First-principles data

## wolframite-type ScTaO4, -3% strain along the [010] axis, no transverse cell relaxation
GW (G₀W₀@HSE06) results
calculated E_gap: 6.54 eV

## PdCuS2 [Pmna]
r²SCAN results
volume: 18.4 A^3/atom

## zinc-blende InP [F-43m], -1% isotropic strain within the (110) plane
LDA+SOC results
total energy per atom referenced to zero strain: 2.103 meV atom⁻¹
mean biaxial stress (tension positive): -1.376 GPa

## NbMo3 [Fm-3m]
HSE06 results
bulk modulus B_0: 264 GPa

## Cd2HgZn3S6 [P3m1], +2% biaxial strain in the (10-10) plane, other dimensions held
PBEsol results
calculated E_gap: 0.66 eV

## Zr2CoNi [P21/m]
HISS results
average DOS within approximately ±0.2 eV of the Fermi level: 0.596 states/eV per atom

## Nb2O5 [Pmmn]
r2SCAN+rVV10 results
volume: 13.9 A^3/atom
expt.: Nb2O5 (C2/c): volume 11.91 Å³/atom (diffraction)

## PbCaF4 [P4/mmm]
r²SCAN results
remark: without LO-TO splitting
maximum zone-center phonon frequency (no LO-TO splitting): 371 1/cm